[r²SCAN] Ga2AlPAs2 (space group I-4m2), +1.6% biaxial strain in the (001) plane (remark: without LO-TO splitting): highest-frequency Γ mode without LO–TO splitting = 386 cm⁻¹
[PBEsol] SnPbSSe (space group P2/m), under biaxial strain of +0.8% in the (010) plane (remark: without LO-TO splitting): highest-frequency Γ mode without LO–TO splitting = 203 cm⁻¹
[PBEsol] Ga2Cu2ScMg (space group P-3m1) (remark: without LO-TO splitting): highest-frequency Γ mode without LO–TO splitting = 303 cm⁻¹
[r²SCAN] Ag4HfMg (space group Cmmm), at 3 GPa (remark: without LO-TO splitting): highest-frequency Γ mode without LO–TO splitting = 243 cm⁻¹
[r²SCAN] Al6PSb5 (space group P3m1) (remark: without LO-TO splitting): highest-frequency Γ mode without LO–TO splitting = 421 cm⁻¹
[PET-OMat-S (machine-learned potential)] Ni3Hf (space group Pm-3m) (remark: without LO-TO splitting): highest-frequency Γ mode without LO–TO splitting = 236 cm⁻¹
[r2SCAN+D3(BJ)-ATM] Al3GaInP5 (space group Imm2), under biaxial strain of +1% in the (001) plane (remark: without LO-TO splitting): highest-frequency Γ mode without LO–TO splitting = 467 cm⁻¹
[PBEsol] Cd2YPO6 (space group R-3) (remark: without LO-TO splitting): highest-frequency Γ mode without LO–TO splitting = 785 cm⁻¹
[PBEsol] SnLiKS2 (space group C2/m), at 4 GPa (remark: without LO-TO splitting): highest-frequency Γ mode without LO–TO splitting = 497 cm⁻¹
[r2SCAN+rVV10] Zr2S2SeTe (space group P3m1), constrained to the Pt2S2SeTe lattice (remark: without LO-TO splitting): highest-frequency Γ mode without LO–TO splitting = 359 cm⁻¹
[r²SCAN] Ba4Se3Te (space group Pmmm) (remark: without LO-TO splitting): highest-frequency Γ mode without LO–TO splitting = 134 cm⁻¹
[PBEsol] niggliite (SnPt), (11-20)-plane biaxial strain: +1.6%, cell clamped out of plane (remark: without LO-TO splitting): highest-frequency Γ mode without LO–TO splitting = 172 cm⁻¹
[PET-MAD-S 1.6 (machine-learned potential)] AlAu4Hf (space group Cmmm) (remark: without LO-TO splitting): highest-frequency Γ mode without LO–TO splitting = 193 cm⁻¹
[r2SCAN+D3(BJ)] ZrPtSSe3 (space group Pm) (remark: without LO-TO splitting): highest-frequency Γ mode without LO–TO splitting = 385 cm⁻¹
[PBEsol] SnLi2GeSe3S (space group Cm), (100)-plane biaxial strain: +1.6%, cell clamped out of plane (remark: without LO-TO splitting): highest-frequency Γ mode without LO–TO splitting = 347 cm⁻¹
[PBEsol] Ni4PtZr (space group F-43m), at 2.5 GPa (remark: without LO-TO splitting): highest-frequency Γ mode without LO–TO splitting = 395 cm⁻¹
[PBEsol] cubic perovskite rubidium calcium bromide (remark: without LO-TO splitting): highest-frequency Γ mode without LO–TO splitting = 214 cm⁻¹
[HISS] rubidium tellurite (space group P321) (remark: without LO-TO splitting): highest-frequency Γ mode without LO–TO splitting = 826 cm⁻¹
[optB88-vdW] BaHN (space group I4mm) (remark: without LO-TO splitting): highest-frequency Γ mode without LO–TO splitting = 3109 cm⁻¹
[PBE0] Ag2NaKC4N4 (space group P2/m), at 2 GPa (remark: without LO-TO splitting): highest-frequency Γ mode without LO–TO splitting = 2264 cm⁻¹
[PBEsol] GaPtFeMn (space group F-43m), constrained to the MnFeNiGa lattice (remark: without LO-TO splitting): highest-frequency Γ mode without LO–TO splitting = 295 cm⁻¹
[PBEsol] HfSi2GeO8 (space group Cmm2) (remark: without LO-TO splitting): highest-frequency Γ mode without LO–TO splitting = 887 cm⁻¹
[PET-OMat-S (machine-learned potential)] ZnNiY2 (space group Fm-3m) (remark: without LO-TO splitting): highest-frequency Γ mode without LO–TO splitting = 162 cm⁻¹
[r2SCAN+D3(BJ)] alpha-potassium bifluoride (space group I4/mcm) (remark: without LO-TO splitting): highest-frequency Γ mode without LO–TO splitting = 1381 cm⁻¹; vs expt.: highest zone-centre phonon 1450 cm⁻¹ (infrared absorption between 90 and 293 K)